First-principles data

HSE06@PBE run on monoclinic Ba2BiTaO6 (space group C2/m), (100)-plane biaxial strain: -1.5%, cell clamped out of plane (remark: doubtful: the step to a band edge, which was taken from another method's bands, may not hold here) finished: computed energy gap = 3.5 eV [measured: Ba2BiTaO6 (R-3): band gap = 3.2 eV (film, 40 nm, optical absorption)]
DFT-PBEsol run on Zn4Se3Te (space group Cm) finished: computed energy gap = 1.1 eV
HSEsol run on tetragonal Cd3BN3 (space group P4/mmm) finished: computed energy gap = 0.0 eV
DFT-HSE06 run on Ba2YNbO6 (space group Fm-3m) finished: computed energy gap = 4.5 eV [measured: band gap = 3.8 eV (powder, diffuse reflectance)]